When TiSnO4 [P63mc] is calculated with PBEsol, the static dielectric constant κ is 4.8. When Mg2CdZnO4 [R3m] is calculated with MACE-MPA-0+D3(BJ) (machine-learned potential), the wavenumber of the lowest-lying optical phonon at the Brillouin zone centre (negative if imaginary) is 95.78 cm^-1. We ran r2SCAN on the (001) Co1 P1 W1 surface [Pnma, #62] (6.7-Å-thick slab) and found that its DOS near EF (about ±0.2 eV) is 0.553 states/eV per atom. When an ultrathin sheet of S1 Se1 Zr1 [P3m1, #156] (2L) is calculated with MACE-MPA-0+D3(BJ) (machine-learned potential), the cleavage energy Ecl is 0.44 J/m2. We ran PBE on the (010) Al1 Ga1 N3 Sc1 surface [C2/c, #15] (13.9-Å-thick slab) and found that its surface formation energy is 1.72 J/m2. We ran PBE+D3(BJ) on the point defect N_{S} (next to 3 Ta) in Mo1 S2 Se2 Ta1 [P3m1, #156] (sublattice concentration 1/8) (remark: doubtful) and found that its DOS near EF (about ±0.4 eV) is 0.340 states/eV per atom. We ran PET-OMat-S (machine-learned potential) on the (101) Fe1 Mn1 surface [P4/mmm, #123] (11.9-Å-thick slab) and found that its surface formation energy is 2.51 J/m2. When Ge2 O6 Ti1 [C2, #5] is calculated with PBEsol, the calculated energy gap is 4.12 eV. Measurements on AlN (P63mc) find a volume of 10.43 Å³/atom (diffraction). We ran PET-OMAD-S (machine-learned potential) on 2H-aluminum nitride and found that its atomic volume is 10.5 Å^3/atom. We ran PBE on a slab cut parallel to the (100) plane of gallium oxide (~12 Å thick, outermost Ga replaced by In) and found that its CBM depth below vacuum is 4.24 eV. When the (111) Cu3Au-type VPt3 surface (9.1-Å-thick slab) is calculated with PET-OMat-S (machine-learned potential), the surface formation energy is 1.56 J/m2. In experiments on Si (P63/mmc), a = 3.8, c = 6.28 Å (δ, hP4, metastable, decompressed from β-Si). In experiments on Si (Fd-3m), the density is 2.3296 g/cm³ (near STP). We ran r2SCAN on hexagonal diamond Si [P63/mmc] and found that its a is 3.829 angstrom, its unit cell dimension c is 6.337 angstrom, its theoretical density is 2.318 g/cm^3, its average nearest-neighbour interatomic distance is 2.351 angstrom and its average distance from Si to its 4 nearest neighbors is 2.355 angstrom.